DFT results

| compound | symmetry | system | functional | remark | result | experiment |
|---|---|---|---|---|---|---|
| HfTa2C3 | - | slab cut parallel to the (001) plane, approx. thickness: 10 Å, orientation: {110} (parent cubic basis), substitution: W for outermost Ta | WC | - | density of states within about 0.2 eV of the Fermi level 0.342 states/eV per atom | - |
| monoclinic ZrTa2Ga9 | C2/m | - | DFT-PBEsol | - | energy of formation -0.35 eV per atom | - |
| trigonal TaGe2 | P3_212 | H_i[0], supercell size: 27 atoms, chemical potential limit: Ta-rich | DFT-PBE | - | defect formation energy 0.90 eV | - |
| HfNbO4 | I41/a | (001) surface, 5.2 Å film | DFT-r2SCAN | - | work function 3.66 eV | - |
| monoclinic BiSb3Se4Te2 | Pm | freestanding sheet, layer number N = 1 | r2SCAN+D3(BJ) | - | theoretical band gap 1.13 eV | - |
| tetragonal ordered Al0.5Ga0.5N | P-4m2 | V_Al[0], 32-atom cell, μi = μi(pure element) | MACE-MPA-0 (machine-learned potential) | doubtful: the cell, or its vacuum, may be too small for this result | defect formation energy 8.16 eV | - |
| orthorhombic ZnBi(010) slab | Pbca | thickness t = 12.2 Å | DFT-PBE | doubtful | density of states within about 0.2 eV of the Fermi level 0.115 states/eV per atom | - |
| ilmenite-type LiNbO3 | R-3 | - | DFT-PBEsol | - | lattice constant a 5.193 Å; lattice constant c 14.16 Å; density 4.456 g/cm³; mean distance to the nearest neighbour 1.936 Å; mean distance from Li to its 6 nearest neighbours 2.185 Å | a = 5.212, c = 14.356 Å (powder, Powder X-ray Rietveld refinement); LiNbO3 (R3c): density = 4.635 g/cm³ (single crystal, near-stoichiometric composition) |
| Hf3MoN2 | Amm2 | - | SevenNet-0 (machine-learned potential) | - | volume 14.7 Å³ per atom | - |
| Sb2Te3 | - | freestanding sheet | DFT-PBE | - | lattice constant a 4.314 Å; height between the outermost atoms 7.406 Å | - |
| Bi3SbSeTe5 | Cm | sheet, 2 layers | GLLB-SC | - | theoretical smallest direct gap 1.052 eV | - |
| NiAs-type SnCu | P63/mmc | (10-10) surface, 7.1 Å film | DFT-r2SCAN | - | work function 4.30 eV | - |
| zinc-blende BP | F-43m | (110) surface, 11.3 Å film | PBEsol+D3(BJ) | - | ionization potential 5.53 eV | - |
| 3R-GaSe | - | freestanding sheet, layer number N = 1 | PBE+D3(BJ) | - | cleavage energy 0.30 J/m² | - |
| tetragonal MgPb3O4 | P4mm | V_O[0] (4-fold site), 32-atom cell, μi = μi(pure element) | DFT (LDA) | doubtful: it includes the strain energy of another functional's geometry | defect formation energy 3.88 eV | - |
| rhombohedral ordered InTe0.5Se0.5 | R3m | freestanding sheet, 2 monolayers | PBE+D3(BJ) | - | mean electron mass 0.14 electron masses | - |
| tetragonal CoCu2(001) slab | I4/mmm | thickness t = 11.0 Å | DFT (LDA) | - | work function 4.99 eV | - |
| BaZrTe6 | Amm2 | sheet, 2 layers | PBE+D3(BJ) | - | cleavage energy 0.55 J/m² | - |
| trigonal ZrSSe | P3m1 | - | HSE06@PBE | - | theoretical band gap 1.29 eV | ZrSSe (alloy, P-3m1): band gap = 1.32 eV (optical absorption) |
| LiAg2 | P2/m | neutral Ag vacancy (next to 10 Ag and 2 Li), 24-atom cell, Li-rich | DFT (LDA) | - | defect formation energy 0.93 eV | - |
| trigonal Cd2PCl | P3m1 | - | SevenNet-0+D3(BJ) (machine-learned potential) | - | volume 28.1 Å³ per atom | - |
| Ge3Si6C | Cm | (010) surface, 3.8 Å film | DFT-PBE | - | ionization potential 5.03 eV | - |
| monoclinic Sc4O3Se2S(100) slab | C2 | thickness t = 17.5 Å | DFT (LDA) | doubtful: the cells may differ in a second way, such as a distortion that only some of them made, so their differences needn't come from the stated change | theoretical smallest direct gap 1.139 eV | - |
| LiNbO2 | P63/mmc | F substituting for O, 1 in 16 | DFT-r2SCAN | - | theoretical widest gap near the Fermi level 0.487 eV; theoretical gap between filled and empty levels 0.000 eV | - |